DFT results

Calculations on GaCdSc2 in Immm with DFT-r2SCAN yield a density of electronic states g(E) within roughly 0.4 eV on either side of the Fermi level of 0.652 states/eV per atom.
Calculations on Sc4YLa3Sb4 in I4mm (+1.8% shear strain between [001] and [100]) with MVS yield a density of electronic states g(E) within roughly 0.4 eV on either side of the Fermi level of 0.878 states/eV per atom.
Calculations on TaNbN2 in P-6 with DFT-PBEsol yield a density of electronic states g(E) within roughly 0.4 eV on either side of the Fermi level of 0.168 states/eV per atom, an arithmetic mean of the Voigt and Reuss shear moduli of 186.7 GPa, a Young's modulus (Voigt–Reuss–Hill average) of 469.0 GPa, an elastic stiffness coefficient c11 of 536.0 GPa, an elastic stiffness coefficient c12 of 219.1 GPa and an elastic stiffness coefficient c13 of 173.9 GPa.
With HSE03, we obtain for Ru3Nb2La in P4/mmm a density of electronic states g(E) within roughly 0.4 eV on either side of the Fermi level of 0.490 states/eV per atom.
With optB88-vdW, we obtain for ordered SnS0.25Se1.75 in P3m1 (on the lattice of Pt4SSe7) a density of electronic states g(E) within roughly 0.4 eV on either side of the Fermi level of 0.150 states/eV per atom.
Experimentally, MgB2 (P6/mmm) has a plasma energy of 6.3 eV (in the basal plane, 295 K, ellipsometry and reflectivity) and a plasma energy of 6.3 eV (roughly, along c, from the spectral weight below 1.7 eV, at room temperature, by ellipsometry and reflectivity, on a single crystal). With DFT-PBEsol, we obtain for AlB2-type MgB2 in P6/mmm a density of electronic states g(E) within roughly 0.4 eV on either side of the Fermi level of 0.227 states/eV per atom, a polarization-averaged intraband plasma energy of 7.127 eV, a basal-plane Drude plasma energy ħω_p of 7.271 eV, an ωp ∥ c of 6.827 eV, an orientationally averaged ρλ figure of merit of 8.937 10⁻¹⁶ Ω m² and a ρλ perpendicular to the c-axis of 8.293 10⁻¹⁶ Ω m².
Calculations on In4AuAgCa6 in I4/mmm with DFT-r2SCAN yield a density of electronic states g(E) within roughly 0.4 eV on either side of the Fermi level of 0.493 states/eV per atom.
Calculations on TiRhAg2Al8 in P422 with optB88-vdW yield a density of electronic states g(E) within roughly 0.4 eV on either side of the Fermi level of 0.472 states/eV per atom.